DFT results

r2SCAN predicts that orthorhombic MgTa₂N₄ [Cmcm, #63] has a V/N of 11.1 Å³ per atom. HSE06 gives CdSb2O4 [P42/mbc] a computed Eg of 3.73 eV. r2SCAN+rVV10 predicts that the F interstitial (Fᵢ) in orthorhombic Hg₂BeTe₃ [Cmc2₁, #36] (remark: may include the filling of a band) has a binding energy of a single interstitial F atom of 3.01 eV. r2SCANh gives Ag8HfGe3Se4S8 [Cm] a computed band-gap energy (incl. SOC) of 1.53 eV, a theoretical density of 5.30 g cm⁻³ and a signed distance to the hull of all other phases (positive above) of 59 meV/atom. HSEsol gives triclinic Tl₇AgSn₈P₈S₃₂ [P1, #1] a computed Eg of 2.21 eV. the study of adsorption in BEEF-vdW (on RPBE's structures) predicts that the (103) surface plane of orthorhombic CsAu₂In₅ [Immm, #71] has a BEEF-vdW uncertainty in the adsorption energy of COOH of 0.22 eV, a BEEF-vdW ensemble standard deviation of E_ads(COOH) − E_ads(HCOO) of 0.21 eV and a BEEF-vdW uncertainty in the adsorption energy of HCOO of 0.32 eV. r2SCAN predicts that the (111) surface plane of half-Heusler ZrPtSn has a surface formation energy of 1.71 J m⁻². r2SCAN+rVV10 predicts that monoclinic Sr₃Si₂As₄ [C2/c, #15] has a G of 33 GPa and an E of 81 GPa. In the lab, BiSiTe3 (R-3) shows a band gap of 0.25 eV (infrared absorption edge). HSE06 predicts that BiSiTe3 [P-31m] has a computed minimum direct band gap of 1.30 eV. r2SCAN+rVV10 predicts that tetragonal TiPd₆Bi [P4/mmm, #123] has a V/N of 15.8 Å³ per atom. HSEsol predicts that monoclinic Cd₁₆Zn₇BeSe₁₆S₈ [Pm, #6] has a heat of formation of -0.79 eV atom⁻¹. HSEsol predicts that BiBe26Se27 [F-43m] has a heat of formation of -0.85 eV atom⁻¹. r2SCAN+rVV10 predicts that the (100) surface plane of monoclinic YSb₃S₆ [P2₁/m, #11] has a surface formation energy of 0.28 J m⁻². r2SCAN gives the (111) surface plane of orthorhombic Zr₄Al₃Ge [Pmm2, #25] a surface formation energy of 1.72 J m⁻². r2SCANh gives monoclinic In₁₇Al₁₈SnP₃₆ [Pm, #6] a V/N of 22.9 Å³ per atom. r2SCAN, against HSE06's band edges gives the Be interstitial (Beᵢ) in post-perovskite MgGeO₃ a depth of the defect's deepest level from the nearer band edge of 0.54 eV.